Computed values

| Crystal | Symmetry | System | measured | Functional | Remark | Result |
|---|---|---|---|---|---|---|
| TiSiP2I2 | Pm, no. 6 | under 2 GPa | - | r2SCAN+D3(BJ) | - | electronic DOS in a window of about ±0.2 eV centered on the Fermi energy 0.266 states/eV per atom |
| Cd3MgS4 | Cmmm, no. 65 | - | - | PET-OMat-S (machine-learned potential) | - | ΔHf -0.73 eV atom⁻¹ |
| LiAgTaNbO6 | R3, no. 146 | uniaxially strained by +2% along [1-100], zero transverse strain | - | PBEsol | - | average nearest-neighbor distance 1.980 angstrom; min. Li–1NN distance 2.192 angstrom; first-shell Li bond distance (max.) 2.271 angstrom |
| nevskite (BiSe) | P-3m1 | - | BiSe (Fm-3m): volume = 26.87 Å³/atom (diffraction) | PET-OMAD-S+D3(BJ) (machine-learned potential) | - | average volume per atom 27.4 Å³ per atom |
| TaNiSi | F-43m, no. 216 | - | - | LDA | - | lowest zone-center optical phonon frequency (negative if imaginary) 247.9 cm^-1 |
| Al3B5N8 | Pmm2, no. 25 | under 4 GPa | - | rev-vdW-DF2 | - | unit cell dimension a 5.422 angstrom; unit cell dimension b 6.037 angstrom; lattice parameter c 4.808 angstrom; mass per unit volume 2.607 g/cm3; average nearest-neighbor distance 1.507 angstrom; min. B–1NN distance 1.384 angstrom |
| Pt3Pd3GeSi2 | Amm2, no. 38 | +1.2% biaxial strain parallel to (001) | - | rSCAN | - | average volume per atom 14.9 Å³ per atom |
| TiTa2NbC4 | Cm, no. 8 | +1.5% biaxial strain parallel to (010) | - | PBEsol | - | average volume per atom 11.0 Å³ per atom |
| Al4As3PO16 | I-4, no. 82 | - | - | HSE06@PBE | - | theoretical minimum vertical band gap 6.307 eV |
| ThNi4Al8 | I4/mmm, no. 139 | - | - | r2SCAN | - | bulk modulus 137 GPa |
| Mn2NiCuSb2 | R3m, no. 160 | uniaxial [0001] strain of -1.6% | - | PBE | - | electronic DOS in a window of about ±0.2 eV centered on the Fermi energy 0.350 states/eV per atom; spin polarisation in the vicinity of the Fermi level 2.70 %; maximum site-projected spin moment 3.964 μ_B |
| Ba2ZrTiO6 | Fm-3m, no. 225 | - | - | RPBE | doubtful: it includes the strain energy of another functional's geometry | E − E(P4/mmm) -11.19 meV/atom |
| ZrVS4 | P-3m1, no. 164 | - | - | r2SCAN | - | magnetic moment per atom 0.17 μB/atom |
| Na3AgO | Pm-3m, no. 221 | -0.8% biaxial strain parallel to (001) | - | HSE06@PBE | - | theoretical Eg 0.46 eV |
| ZrTiO4 | I-4m2, no. 119 | +2% biaxial strain parallel to (001) | - | PET-OMat-S+D3(BJ) (machine-learned potential) | - | strain energy per atom 8.659 meV/atom; average of the two in-plane principal stresses (tension taken as positive) 5.372 GPa |
| GaTaCGe | P3m1 | +1% biaxial strain in the (0001) plane | - | PBE | - | unit cell dimension a 3.382 angstrom; lattice parameter c 14.31 angstrom; mass per unit volume 7.856 g/cm3; average nearest-neighbor distance 2.223 angstrom; min. Ga–1NN distance 2.011 angstrom; first-shell Ga bond distance (max.) 2.639 angstrom |
| Li2LaCd | Fm-3m, no. 225 | in the unit cell of Li2LaIn | - | PBE | - | elastic stiffness constant C44 9.44 GPa; Poisson's ratio (Voigt–Reuss–Hill average) 0.376; longitudinal wave velocity of the polycrystalline aggregate 3.190 km/s; polycrystalline transverse sound velocity 1.424 km/s; θD from the mean sound velocity 169.1 K |
| In3GaP4 | R3m, no. 160 | ε_biax = -2.4% in the (0001) plane, all other strains zero | In0.75Ga0.25P (P63mc): band gap = 1.6 eV (nanostructure, 10 K, photoluminescence assigned to band-to-band emission) | PBEsol+D3(BJ) | - | theoretical minimum vertical band gap 0.836 eV |
| B2 WMo | Pm-3m, no. 221 | uniaxially strained by -4.5% along [111], zero transverse strain | - | EAM (force field) | - | lowest zone-center optical phonon frequency (negative if imaginary) 198.9 cm^-1 |
| MgZnO2 | P3m1, no. 156 | uniaxial [0001] strain of -3% | Mg0.5Zn0.5O (alloy): band gap = 4.5 eV (film, metastable solid solution) | HSE06@PBE | - | theoretical Eg 3.64 eV |
| CePbGa2O6 | R32 | -1.5% uniaxial strain along [0001] | - | MACE-MPA-0 (machine-learned potential) | - | average volume per atom 12.0 Å³ per atom |
| CuNi3Zn4 | I4/mmm, no. 139 | +1.6% biaxial strain parallel to (001) | - | r2SCAN | - | strain perpendicular to the (001) plane -2.598 % |
| AlNbSb2Cl2 | P2/m, no. 10 | in the unit cell of AlNbAs2Cl2 | - | PBE+D3(BJ) | - | average nearest-neighbor distance 2.550 angstrom; avg. NN distance at the Sb site (3 neighbors) 2.749 angstrom |
| Na3Li3Cl4I2 | P2/m, no. 10 | - | - | HSE06@PBE | - | theoretical Eg 3.97 eV |
| CuPt-ordered GaAlAs2 | - | uniaxial [0001] strain of +1.2% | - | PBEsol | - | unit cell dimension a 4.013 angstrom; lattice parameter c 19.93 angstrom; mass per unit volume 4.418 g/cm3; average nearest-neighbor distance 2.465 angstrom; min. Ga–1NN distance 2.468 angstrom; first-shell Ga bond distance (max.) 2.482 angstrom |
| PbCdS2O6 | Pm, no. 6 | uniaxially strained by +3% along [001], zero transverse strain | - | PBEsol | - | average nearest-neighbor distance 1.735 angstrom; min. Cd–1NN distance 2.365 angstrom; first-shell Cd bond distance (max.) 2.497 angstrom |
| rock-salt PbSe | Fm-3m, no. 225 | - | volume = 28.67 Å³/atom (298 K, diffraction) | PBEsol | - | average volume per atom 28.4 Å³ per atom |
| GePbCSn | P3m1 | +3% biaxial strain in the (0001) plane | - | PBEsol | - | theoretical Eg 0.00 eV |
| TiWO5 | I4mm | - | - | rSCAN | doubtful: it includes the strain energy of another functional's geometry | ΔHf -2.59 eV atom⁻¹ |
| Sn2Ge2Se3Te3 | Cm, no. 8 | - | - | PBE | - | electronic DOS in a window of about ±0.2 eV centered on the Fermi energy 0.402 states/eV per atom |
| Al2NP | P3m1, no. 156 | uniaxial [1-100] strain of +2.4% | - | PET-OMAD-S (machine-learned potential) | without LO-TO splitting | top zone-centre optical mode 635 cm^-1 |
| NbW2GeSi5 | Cm, no. 8 | - | - | PBEsol | - | average volume per atom 14.0 Å³ per atom |